## trigonal Sc₂In₃Ga₃N₈ (space group P3m1, No. 156)
DSH results
calculated smallest valence-to-conduction band gap at the same k-point: 1.847 eV

## In3GaAsP3 (space group Pm)
r2SCAN meta-GGA results
ω_max(Γ) of the simulation cell: 347.2 cm^-1
In₃GaP₄–In₃GaAs₄ mixing energy (Pmm2 endmembers as reference): 4.048 meV atom⁻¹

## TiWS2Te2 (space group P3m1)
vdW-DF2 results
electronic density of states near the Fermi level (within about 0.2 eV): 0.524 states/eV per atom

## trigonal B₃As₂Bi (space group P3m1, No. 156), on the lattice of B3As2Sb
r2SCAN meta-GGA results
calculated smallest valence-to-conduction band gap at the same k-point: 1.039 eV

## hexagonal molybdenum mononitride (space group P6₃/mmc, No. 194), -0.5% uniaxial strain along [0001]
DFT (PBEsol) results
remark: without LO-TO splitting
top zone-centre optical mode: 620 cm^-1

## GeS2 (space group Ibam)
r²SCAN+D3(BJ) results
calculated smallest valence-to-conduction band gap at the same k-point: 2.348 eV

## CsCl-type LiPd (space group Pm3̄m, No. 221)
WC results
atomic volume: 12.8 Å³/atom
experiment: volume = 13.31 Å³/atom (diffraction)

## MnHg3Se4 (space group P-42m)
HSE06 hybrid DFT results
highest spin moment of any atom: 4.465 Bohr magnetons

## tetragonal AgCu₈ (space group I4/mmm, No. 139)
HSE06 hybrid DFT results
atomic volume: 12.7 Å³/atom

## YScIn2N4 (space group C2/m), +2.4% biaxial strain in the (001) plane
mTASK results
calculated E_gap: 2.59 eV

## rhombohedral CsNCO (space group R3m, No. 160)
WC results
B0: 15 GPa

## monoclinic Nb₂S₅ (space group C2/c, No. 15)
DFT (PBEsol) results
remark: doubtful: the gap is so narrow that the bands may be crossed or inverted
calculated E_gap: 0.09 eV

## orthorhombic In₃Al₂P₃As₂ (space group Imm2, No. 44), +1% biaxial strain in the (001) plane
r2SCAN meta-GGA results
atomic volume: 24.7 Å³/atom

## hexagonal RbCaCO₃F (space group P6̄m2, No. 187)
HISS+SOC results
calculated E_gap: 7.08 eV

## tetragonal InAl₂P₃ (space group I4̄m2, No. 119), +3% uniaxial strain along [001]
TASK results
calculated smallest valence-to-conduction band gap at the same k-point: 2.713 eV

## Y2CrN (space group R-3m), -1.5% biaxial strain in the (0001) plane
r2SCAN meta-GGA results
lowest q = 0 optical phonon frequency ν_opt (minus sign if imaginary): 71.17 cm^-1

## rhombohedral W₂GaC (space group R3m, No. 160), -1.2% biaxial strain in the (0001) plane
vdW-DF-cx results
electronic density of states near the Fermi level (within about 0.2 eV): 0.585 states/eV per atom
mean Fermi velocity ⟨vF⟩: 3.995 10⁵ m/s

## monoclinic WVN (space group P2/m, No. 10)
DFT (PBEsol) results
remark: without LO-TO splitting
top zone-centre optical mode: 666 cm^-1

## tetragonal Nb₅Mo (space group P4/mmm, No. 123)
r2SCAN meta-GGA results
electronic density of states near the Fermi level (within about 0.2 eV): 1.134 states/eV per atom

## cubic tantalum (space group Im3̄m, No. 229), +2.4% uniaxial strain along [111]
r²SCAN+SOC results
atomic volume: 18.2 Å³/atom
experiment: unstrained Ta (Im-3m): volume = 18.06 Å³/atom (diffraction)

## trigonal ScTi₂N₃ (space group P3̄m1, No. 164)
PET-MAD-S 1.6 (machine-learned potential) results
lowest q = 0 optical phonon frequency ν_opt (minus sign if imaginary): 209.3 cm^-1

## CaLa2GeN (space group P4/mmm)
WC results
calculated E_gap: 0.00 eV

## rhombohedral ordered GaP₀.₇₅As₀.₂₅ (space group R3̄m, No. 166), on the lattice of In4P3As
r2SCAN meta-GGA results
electronic density of states near the Fermi level (within about 0.2 eV): 0.479 states/eV per atom

## tetragonal BaCuAlSi₂ (space group I4̄m2, No. 119)
r2SCAN meta-GGA results
electronic density of states near the Fermi level (within about 0.2 eV): 0.208 states/eV per atom
intraband plasma frequency ωp (E ∥ ab): 3.577 eV
intraband plasma frequency ωp (E ∥ c): 2.686 eV
⟨ρλ⟩ (orientational average): 30.70 10⁻¹⁶ Ω m²
bulk resistivity × MFP, basal plane: 27.05 10⁻¹⁶ Ω m²
ρλ product along [001]: 42.05 10⁻¹⁶ Ω m²

## AcLuSe3 (space group Cmcm)
HSE06 hybrid DFT results
atomic volume: 28.0 Å³/atom

## SrGeN2 (space group I-42d)
DFT (PBEsol) results
B0: 116 GPa

## orthorhombic Ta₃Nb₂W (space group Cmmm, No. 65)
DFT (PBEsol) results
B0: 214 GPa

## monoclinic ordered Sn₂Se₀.₅S₂.₅ (space group Pm, No. 6)
HSE06 hybrid DFT results
remark: doubtful: it includes the strain energy of another functional's geometry
Sn₂Se₃–Sn₂S₃ mixing energy (R3̄m endmembers as reference): -0.732 meV atom⁻¹

## rhombohedral CdZn₄SSe₄ (space group R3m, No. 160)
GAM results
average electron effective mass: 0.10 m0

## rhombohedral TeSeO₆ (space group R3̄, No. 148), +1.2% uniaxial strain along [0001]
GW (G0W0 from HSE06) results
calculated smallest valence-to-conduction band gap at the same k-point: 3.222 eV

## monoclinic ordered Si₀.₅Ge₀.₁₂₅Sn₀.₃₇₅ (space group Cm, No. 8)
vdW-DF2 results
formation energy per atom: 0.18 eV per atom

## Hf2Rh6C (space group Fm-3m)
DFT (PBEsol) results
intrinsic resistivity at 300 K: 18.7 μΩ cm